Formula	Symmetry	System	Theory	Remark	Result	lab value
PtB	#62	-	HSE06 hybrid DFT	doubtful: it includes the strain energy of another functional's geometry	ΔH_f -0.11 eV/atom	-
C2HgN2S2	#14	-	HSE06+D3	without LO-TO splitting	highest optical phonon frequency at Γ 2282 1/cm	C2HgN2S2 (C2/m): highest zone-centre phonon = 2112 cm⁻¹ (Raman spectroscopy)
NaGeO6I	#149	-3% (0001) biaxial strain	r2SCAN meta-GGA	without LO-TO splitting	highest optical phonon frequency at Γ 743 1/cm	-
ZnCdMg4O6	#164	-	DFT (PBEsol)	-	conduction-band effective mass 0.36 mₑ	-
Al2Ru3Si	#65	-	r2SCAN+rVV10	-	ΔH_f -0.76 eV/atom	-
Ti4RhCu3	P4mm	-	r2SCAN meta-GGA	-	mean density of states in a window of roughly ±0.2 eV centred on E_F 0.638 states/eV per atom	-
Bi2SnZn	#122	-	PET-OMat-S (machine-learned potential)	-	ΔH_f 0.10 eV/atom	-
MgLaGe2	P4/mmm	-	HSE06 hybrid DFT	without LO-TO splitting	highest optical phonon frequency at Γ 219 1/cm	-
AlGaCu4TiSc	#123	-	r2SCAN meta-GGA	-	mean density of states in a window of roughly ±0.2 eV centred on E_F 0.269 states/eV per atom	-
Ti3Ta2CN4	#156	-	DFT (PBEsol)	-	ΔH_f -1.21 eV/atom	-
Hg3MgSe4	#215	-	r2SCAN+rVV10	-	ΔH_f -0.51 eV/atom	-
Al6ZnCuLa2	#99	-	HSE06 hybrid DFT	doubtful	mean density of states in a window of roughly ±0.2 eV centred on E_F 0.201 states/eV per atom	-
Cs3TeO4F	#215	+3% (111) biaxial strain, out-of-plane dimension fixed	DFT (PBEsol)	without LO-TO splitting	highest optical phonon frequency at Γ 755 1/cm	-
A15 Nb	-	-	TM	-	mean density of states in a window of roughly ±0.2 eV centred on E_F 1.428 states/eV per atom	-
Bi2BaO4	#166	-	SevenNet-0+D3(BJ) (machine-learned potential)	-	bulk elastic modulus 47 GPa	-
LaPtBiO6	P312	-	MACE-MPA-0 (machine-learned potential)	-	elastic constant C44 40.56 GPa; ν (Hill average) 0.357; v_L (polycrystal) 4.574 km s⁻¹; transverse elastic wave velocity in the polycrystal 2.159 km s⁻¹; θ_D^el 293.3 K	-
Al2Ru4NbTi	#25	-	DFT (PBEsol)	-	θ_D^el 381.0 K	-
In6N5P	#157	-	PET-MAD-S 1.6+D3(BJ) (machine-learned potential)	-	ΔH_f -0.14 eV/atom	-
AlYF6	#225	-	HSE06 hybrid DFT	-	ρ 3.035 g/cm3; ⟨d_NN⟩ 1.852 angstrom; lattice constant a 7.953 angstrom; mean bond length between the Al site and its 6 nearest neighbours 1.807 angstrom	-
SnSrO3	#74	[010]–[100] shear strain: +1.5%	rigid-ion Morse (force field)	-	strain energy 0.781 meV atom⁻¹; τ 1.270 GPa	-
Zr2S3Se	#156	-	DFT-LDA	-	mean density of states in a window of roughly ±0.2 eV centred on E_F 0.306 states/eV per atom	-
LaAsS2	#8	-	r2SCAN meta-GGA	without LO-TO splitting	highest optical phonon frequency at Γ 363 1/cm	-
Al3AgY3Si2	#189	-	r2SCAN meta-GGA	-	atomic volume 19.9 Å^3/atom	-
RuBaAs	#129	cell parameters taken from BaRuP	AM05	-	lowest zone-center optical phonon frequency (negative if imaginary) 73.80 1/cm	-
Sn4Ni3	#12	pressurized to 10 GPa	r2SCAN meta-GGA	without LO-TO splitting	highest optical phonon frequency at Γ 279 1/cm	-
beta-WSi2	-	-1% (10-10) biaxial strain	r2SCAN meta-GGA	-	c-axis length 6.543 angstrom; ρ 10.11 g/cm3; ⟨d_NN⟩ 2.540 angstrom; shortest bond length from W to its first coordination sphere 2.553 angstrom; longest W–neighbour distance in the first coordination sphere 2.686 angstrom; ε_zz (z normal to the (10-10) plane) 0.531 %	unstrained WSi2 (CrSi2 type (C40), P6222): density = 10.12 g/cm³ (X-ray density); unstrained WSi2 (hexagonal, P6222): a = 4.614, c = 6.414 Å
Cu2RhSc	#123	-	r2SCAN meta-GGA	-	mean density of states in a window of roughly ±0.2 eV centred on E_F 0.183 states/eV per atom; average v_F 5.294 10⁵ m/s	-
TaLi3Se3S	#8	-	PET-OMAD-S (machine-learned potential)	-	Hill-averaged shear modulus G_H 6.50 GPa; polycrystalline Young's modulus (Hill) 18.03 GPa; ν (Hill average) 0.387; v_L (polycrystal) 2.923 km s⁻¹; transverse elastic wave velocity in the polycrystal 1.256 km s⁻¹; θ_D^el 147.1 K	-
PbAuLa	#186	-	PET-OMAD-S (machine-learned potential)	-	ΔH_f -0.74 eV/atom	-
W3MoS8	#187	-	HISS	-	calculated direct band gap 2.321 eV	Mo0.25W0.75S2 (alloy, P63/mmc): band gap = 2.27 eV (1 layer, 300 K, scanning tunnelling spectroscopy)
AlKS2	#166	-	PET-OMAD-S (machine-learned potential)	-	Hill-averaged shear modulus G_H 35.69 GPa; polycrystalline Young's modulus (Hill) 88.05 GPa; elastic constant C11 107.0 GPa; elastic constant C12 34.02 GPa; elastic constant C13 25.83 GPa; elastic constant C33 110.3 GPa	-
K2Li2SeTe	P4mm	+1.2% uniaxial strain along [110]	r2SCAN meta-GGA	-	lowest zone-center optical phonon frequency (negative if imaginary) 79.66 1/cm; average electronic part of the relative permittivity 3.921; directionally averaged long-wavelength refractive index 1.980	-